crystal  space group  case  functional  remark  result  observed
tetragonal Al1 In1 Mg5  P4/mmm  -  HSE06  doubtful: it includes the strain energy of another functional's geometry  formation energy 0.03 eV/atom  -
BaNi3Li2  P6/mmm  -  r²SCAN  -  density 5.792 g/cm³; mean distance to the nearest neighbour 2.600 Å; lattice constant a 5.152 Å; lattice constant c 4.082 Å; mean distance from the Li site to its 6 nearest neighbours 2.525 Å  -
Cu4TiTe4  I-42m  -  PET-OMAD-S (machine-learned potential)  -  formation energy -0.24 eV/atom  -
TaWInC  P-6m2  -  HSE06  -  bulk modulus 192 GPa  -
orthorhombic Cd1 S4 Zn3  Amm2  +1.6% biaxial strain in (001), no Poisson relaxation  MS1  -  energy relative to the unstrained cell 4.811 meV/atom; mean in-plane stress, positive in tension 2.368 GPa  -
rhombohedral S4 Te1 Zn5  R3m  -  WC  -  volume 21.3 Å³/atom  -
rhombohedral BSe (boron monoselenide)  R-3m  -  r²SCAN+D3(BJ)  without LO-TO splitting  highest zone-center phonon 1044 cm-1  -
rhombohedral Cd1 Cu2 Mg1 O4  R3m  -  HSE06  -  magnetic moment 0.25 μB/atom  -
orthorhombic F5 In1 K1 Rb1  Pmmm  -  AM05  doubtful: it includes the strain energy of another functional's geometry  formation energy -2.60 eV/atom  -
LaYBi2  R-3m  +1% biaxial strain in the (10-10) plane  MACE-MPA-0 (machine-learned potential)  without LO-TO splitting  highest zone-center phonon 152 cm-1  -
rhombohedral BaTiO3  R3m  -  SCAN0  -  computed smallest direct gap 5.174 eV  BaTiO3 (P4mm): smallest direct gap = 3.05 eV (298 K, optical absorption)
monoclinic S6 Te2 Zr1  C2/m  -  PET-OMat-S+D3(BJ) (machine-learned potential)  -  bulk modulus 33 GPa  -
trigonal Ba1 Mg1 O8 Si2 Sr2  P-3m1  fixed BaCa2MgSi2O8 cell  HSE06  -  lowest optical phonon at the zone centre (negative if imaginary) 73.25 cm⁻¹  -
hexagonal gadolinia  -  shear strain of +2.25% between the [1-100] and [0001] directions  HSE06  without LO-TO splitting  highest zone-center phonon 481 cm-1  unstrained Gd2O3 (Ia-3): highest zone-centre phonon = 569 cm⁻¹ (powder, Raman)
tetragonal Hf1 N2 S1 Ti1  I4mm  under biaxial strain of +1% in the (001) plane  MS0  -  volume 18.5 Å³/atom  -
TaNiSi  F-43m  -1% biaxial strain in the (001) plane  HISS  -  density of states within about 0.2 eV of the Fermi level 0.444 states/eV per atom; mean Fermi velocity 5.702 10⁵ m/s; energy relative to the unstrained cell 2.573 meV/atom; mean in-plane stress, positive in tension -3.113 GPa  -
Mg2Ge2P3N  C2  -  r²SCAN  -  formation energy -0.41 eV/atom  -
monoclinic As3 Ba1  P2_1/c  -  PET-MAD-S 1.6 (machine-learned potential)  -  volume 29.1 Å³/atom  -
monoclinic Hf1 O8 P2 Sr1  C2/m  -  r²SCAN  -  volume 13.9 Å³/atom  -
tetragonal B1 Ca1 Ru2 Zn2  P4/mmm  -  r²SCAN  -  lattice constant a 4.189 Å; lattice constant c 5.393 Å; density 6.735 g/cm³; mean distance to the nearest neighbour 2.337 Å  -
tetragonal C1 Ge2 Sn3  I-4m2  +2% strain along [001], no Poisson relaxation  HSE06  without LO-TO splitting  highest zone-center phonon 462 cm-1  -
rhombohedral Br6 Cs2 Hg1 Sn1  R-3  -  PBEsol  doubtful: the smearing may have much effect on the result; without LO-TO splitting  highest zone-center phonon 131 cm-1  -
tetragonal Cu2Sb (dicopper antimonide)  P4/nmm  -  MS-PBEl  -  density of states within about 0.2 eV of the Fermi level 0.281 states/eV per atom  -
SnS3  P4/mmm  -  LAK  -  computed band gap 0.00 eV  -
L13 Pt3Cu  -  -  r²SCAN-L  -  computed band gap 0.00 eV  -
W2SO5  P4mm  +0.5% biaxial strain in the (110) plane  r²SCAN+rVV10  doubtful: it relaxed to a cell whose proportions differ from the given one's by over 8%  energy relative to the unstrained cell 0.614 meV/atom; mean in-plane stress, positive in tension 1.113 GPa  -
B2NAs  P-4m2  -0.8% uniaxial strain along [001]  HSE06  -  volume 9.4 Å³/atom  -
tetragonal Ru2 Si4 Ti1 V1  P4/mmm  -  HSE06  -  lowest optical phonon at the zone centre (negative if imaginary) -54.49 cm⁻¹  -
rhombohedral Ba1 Ga1 Li1 Pd1  R3m  -  PET-OMat-S (machine-learned potential)  -  lowest optical phonon at the zone centre (negative if imaginary) 46.01 cm⁻¹  -
orthorhombic Mg1 Pt5  Cmmm  -  optB88-vdW  doubtful: it includes the strain energy of another functional's geometry  formation energy -0.43 eV/atom  -
cubic Fe1 O6 Sr2 Ta1  Fm-3m  -  PBEsol+U  not the ground state  volume 12.4 Å³/atom  Fe1 O6 Sr2 Ta1 (P21/c): volume = 12.57 Å³/atom (diffraction)
In2Al2P3Bi  Amm2  -  r²SCAN  -  volume 25.6 Å³/atom  -